Calculated properties

PBEsol predicts that Na4SSe [P4/mmm] (-1% biaxial strain in the (001) plane) has an average volume per atom of 24 Å³ per atom.
GFN1-xTB (tight binding) predicts that HfTi3O8 [C222] (-2% biaxial strain in the (001) plane) (remark: doubtful) has a hole conductivity effective mass (directional harmonic mean) of 2.614 m₀.
PBEsol gives SrPb2Zr3O9 [Amm2] a heat of formation of -2.8 eV atom⁻¹.
PBEsol gives Zr2Ta5C7 [C2/m] (-0.8% uniaxial strain along [001]) a density of states N(E) averaged over approximately E_F ± 0.4 eV of 0.291 states/eV per atom, an energy difference ΔE with respect to the unstrained lattice of 1.315 meV atom⁻¹ and a uniaxial stress (+ tensile, − compressive) of -4.615 GPa.
SevenNet-l3i5 (machine-learned potential) gives NiCoB2 [P21/m] a heat of formation of -0.3 eV atom⁻¹.
PBEsol gives GeSiO4 [I-4] (-3% biaxial strain in the (001) plane) an average volume per atom of 15 Å³ per atom.
LDA gives LiLu2Pt [Fm-3m] a density of states N(E) averaged over approximately E_F ± 0.2 eV of 0.723 states/eV per atom and an average Fermi velocity of 3.130 10⁵ m/s.
SevenNet-0 (machine-learned potential) predicts that LiBiTi2O6 [R3] (-2% biaxial strain in the (0001) plane) has an average volume per atom of 11 Å³ per atom.
LDA gives ScGe2TaO6 [Fm-3m] a CBM effective mass of 0.28 m₀.
SevenNet-0 (machine-learned potential) predicts that CdS (cadmium(II) sulfide) [P-6m2] (remark: doubtful: it includes the strain energy of another functional's geometry) has an E − E_WZ of 257.3 meV atom⁻¹.
rVV10 predicts that CrTi2HfN4 [Pmmm] (+1% biaxial strain in the (001) plane) has a density of states N(E) averaged over approximately E_F ± 0.2 eV of 0.410 states/eV per atom, a spin polarization near the Fermi level of -7.61 % and a highest spin moment of any atom of 2.027 μB.
PBEsol gives a sheet of GeSSe a heat of formation of -0.2 eV atom⁻¹.
MACE-MPA-0 (machine-learned potential) gives MgCdZn6O8 [Cm] (-0.5% biaxial strain in the (001) plane) an energy difference ΔE with respect to the unstrained lattice of 0.307 meV atom⁻¹ and an average of the two in-plane principal stresses (tension taken as positive) of -0.763 GPa.
PBEsol predicts that MgZn3Te4 [I-42m] (+1.6% uniaxial strain along [110]) has a calculated band gap of 1.3 eV. In the lab, unstrained MgZn3Te4 (alloy, F-43m) shows a band gap of 2.4 eV (UV-vis-NIR transmittance).
PBEsol predicts that CoNi [R-3m] has an average volume per atom of 10 Å³ per atom.
PBE+D3(BJ) gives HfPtSe4 [P2/m] an average volume per atom of 22 Å³ per atom.
PBE predicts that In3PSb2 [P3m1] has a heat of formation of -0.1 eV atom⁻¹.
PBE0 predicts that inverse Heusler Mn2CoAl [F-43m] (+1.6% biaxial strain in the (001) plane) (remark: doubtful) has a highest spin moment of any atom of 3.757 μB.
PBE gives Ca5ZnO6 [P-6m2] (+3% biaxial strain in the (0001) plane) a CBM effective mass of 0.48 m₀.
PBEsol gives Ga2Al3P2As3 [R3m] (+1% uniaxial strain along [1-100]) a lattice parameter along the a axis of 3.978 Å, a cell length c of 48.28 Å, a D_calc of 3.844 g/cm^3, a mean distance to the closest neighbouring atom of 2.406 Å, a minimum first-shell distance around As of 2.433 Å and a longest As–X distance (X = first-shell neighbor) of 2.457 Å.
r2SCAN gives SnSi7C8 [R3m] a lattice parameter along the a axis of 3.139 Å, a cell length c of 61.89 Å, a D_calc of 3.880 g/cm^3 and a mean distance to the closest neighbouring atom of 1.893 Å.
PBEsol predicts that rutile-type zinc difluoride (at 2.5 GPa) has a frequency of the lowest Γ-point optical mode (negative values denote imaginary frequencies) of 33.15 1/cm.
PBE gives MnFeNi2 [Pmmm] a heat of formation of 0.0 eV atom⁻¹.
PET-OMat-S (machine-learned potential) gives CrB (chromium monoboride) [Cmcm] (+2% uniaxial strain along [010]) (remark: without LO-TO splitting) a top zone-centre optical mode of 828 1/cm.
PBEsol predicts that K2Au3 [Immm] (+3.6% biaxial strain in the (001) plane, other dimensions held) has a density of states N(E) averaged over approximately E_F ± 0.2 eV of 0.213 states/eV per atom, an energy difference ΔE with respect to the unstrained lattice of 26.54 meV atom⁻¹ and an average of the two in-plane principal stresses (tension taken as positive) of 4.312 GPa.
PBEsol predicts that NaLiS2 [P63/mmc] has a bulk elastic modulus of 32 GPa.
PBEsol predicts that InAlAsSb [Pmm2] has a heat of formation of -0.2 eV atom⁻¹.
SevenNet-0+D3(BJ) (machine-learned potential) gives BiSb3SeTe5 [Cm] (+0.8% biaxial strain in the (010) plane) an average volume per atom of 31 Å³ per atom.
PBE predicts that Mg3Cd3S5Se [P3m1] (+2.25% shear strain between [1-100] and [11-20]) has a mean distance to the closest neighbouring atom of 2.515 Å, a minimum first-shell distance around Mg of 2.461 Å and a longest Mg–X distance (X = first-shell neighbor) of 2.598 Å.
PBE+D3(BJ) gives CdSnS2 [R3m] (-1.5% uniaxial strain along [1-100]) a hole conductivity effective mass (directional harmonic mean) of 0.428 m₀, an energy difference ΔE with respect to the unstrained lattice of 0.676 meV atom⁻¹ and a uniaxial stress (+ tensile, − compressive) of -0.481 GPa.
r2SCAN gives Ni2InSb [P21] (remark: doubtful) an average volume per atom of 17 Å³ per atom.
mBJ gives PbAl2TiO6 [P4/mmm] (at 5 GPa) a calculated smallest direct gap of 1.124 eV.